Crystal  Symmetry  Functional  Remark  Computed band gap [eV]  lab value
SrAg3F6  Cmmm  HSEsol  -  1.96  -
Li2WO4-IV  -  DFT-HSE06  -  5.23  Li2WO4 (R-3): optical gap 3.5 eV (indirect allowed Tauc fit, UV-Vis Kubelka-Munk Tauc plot)
Pm4Si3  I-43d  DFT-HSE06  4f levels left out  0.00  -
Ba3Sc2F12  P4/mbm  DFT-HSE06  -  8.61  -
(ClOF2)(PF6)  Pna21  DFT-HSE06  -  5.54  -
Ca2SnSe4  Cmmm  evGW0  -  1.82  -
Ta2O5  Pnma  DFT-HSE06  -  4.56  Ta2O5 (phase not stated): band gap 4.0 eV
Co2As2O5  C2/c  r²SCAN+U  -  2.49  -
Ti4NbBi4  I4/m  DFT-PBEsol  -  0.00  -
Mg2SnSiP4  I-4  GW (G₀W₀@HSE06)  -  2.77  -
SrMg2Sb2  P-3m1  DFT-HSE06  -  1.51  -
AcBi3S6  P21/m  HSE06 with spin-orbit coupling  -  1.25  -
AgBiP2S6  P-1  DFT-HSE06  -  1.91  band gap 1.7 eV (powder, 295 K, diffuse reflectance)
PbZrF6  Cmme  DFT-HSE06  -  6.57  -
ZrMoN  P4/nmm  DFT-r2SCAN  -  0.00  -
ZnHfN2  P3m1  r²SCANh  -  3.32  -